DFT results

Compound, Symmetry, Case, Method, Remark, Result, measured
MoWS2Se2, C2/m, "2D sheet, 1 layer", r²SCAN+D3(BJ), -, calculated direct band gap 1.729 eV, "MoWS2Se2 (alloy, P63/mmc): optical gap 1.74 eV (nanostructure, UV-Vis absorbance)"
HfZrTi2Se8, -, "Br substituting for Se (next to 2 Ti and 1 Zr) in a sheet, 1 in 32", hybrid DFT (HSE06), doubtful: it includes the strain energy of another functional's geometry, energy of substitution -0.19 eV, -
AuNi2PtSc4(10-10) surface, R-3m, 6.6 Å film, HSE03, -, E_vac − EF 3.36 eV, -
SnBaO3(11-20) surface, R-3, 8.5 Å film, HSE12, doubtful: it includes the strain energy of another functional's geometry, surface energy 0.72 J/m^2, -
AlPt3Ca2Ge4, P-4m2, "neutral platinum vacancy (4-fold site), 30-atom cell, from the pure elements", r²SCAN-L, doubtful: it includes the strain energy of another functional's geometry, formation enthalpy 1.69 eV, -
AlCu2Pt(010) surface, C2/m, 8.3 Å film, PET-OMat-S (machine-learned potential), -, surface energy 1.76 J/m^2, -
HfCoF6, Fm-3m, "neutral cobalt interstitial, 32-atom cell", DFT (r2SCAN), -, max. displacement of host atoms 0.179 angstrom, -
Mg3VRh4, R-3m, -, HISS, -, "near-Fermi-level density of states (DOS, window half-width ≈ 0.2 eV) 0.399 states/eV per atom", -